Formula; Symmetry; Theory; Remark; Volume per atom [Å³/atom]; measured
Zr₄C₂O; No. 12; r2SCAN meta-GGA; -; 14.5; -
Ta₂ScYO₈; No. 3; MACE-MPA-0 (machine-learned potential); -; 12.6; -
LaAuAl3Ga3; P4mm; GGA-PBEsol; -; 19.6; -
Fe4PdNi7; Cmmm; EAM (force field); -; 11.5; -
PdMn₆Fe; No. 25; GGA-PBEsol; -; 10.8; -
BaCa3Pd; I4mm; GGA-PBEsol; -; 37.7; -
SnGeSSe₃; No. 11; MACE-MPA-0+D3(BJ) (machine-learned potential); -; 23.0; -
Al3GaTe2Se2; Cm; HSE06+D3; -; 28.3; -
AuVTi₂; No. 40; PET-OMAD-S (machine-learned potential); -; 15.2; -
Ba2Mg6Sn3; P-62m; GGA-PBEsol; -; 28.9; -
Cs2PbF6; P-3m1; r2SCAN meta-GGA; -; 19.9; -
NbTiSi; No. 189; GGA-PBEsol; -; 15.5; -
BiCu₂O₄; No. 88; GGA-PBEsol; -; 11.5; -
Sc3Co2RhPt6; C2/m; HSE06 hybrid DFT; doubtful; 15.4; -
MgLaCu2; P63/mmc; GGA-PBEsol; -; 20.0; -
PdRuP; No. 216; MACE-MPA-0 (machine-learned potential); -; 14.6; -
zirconium oxide (ZrO₂); No. 12; HSE06 hybrid DFT; -; 14.7; ZrO2 (P21/c): volume = 11.72 Å³/atom (diffraction)
AgTiZr; No. 129; r2SCAN meta-GGA; -; 19.1; -
W₆Ti; No. 148; GGA-PBEsol; -; 15.6; -
PtZr₂Ge; No. 11; GGA-PBEsol; -; 18.9; -
Hf2InC; R3m; GGA-PBEsol; -; 17.2; -
SrMgGe3; Cmcm; GGA-PBEsol; -; 22.9; -
Mo₂Nb₃Ta₃; No. 166; HSE06 hybrid DFT; -; 17.2; -
Ti2MoC2N; Imm2; HSE06 hybrid DFT; -; 9.8; -
W₃Ta₄Ti₄; No. 12; MACE-MPA-0 (machine-learned potential); -; 17.0; -
Ga₄CuPt; No. 123; GGA-PBEsol; -; 16.5; -
Mn₂GdSi₂; No. 139; PET-OMat-S (machine-learned potential); -; 15.8; -
Al₄TeS₃; No. 221; r2SCAN-L; -; 19.4; -
AlGa₂NP₂; No. 119; GGA-PBEsol; -; 17.0; -
ZnCaBa₄; No. 123; AM05; -; 42.3; -
In3GaAl4SbAs7; Pm; GGA-PBEsol; -; 25.6; -
Pd₅Pt; No. 12; r2SCAN meta-GGA; -; 15.0; -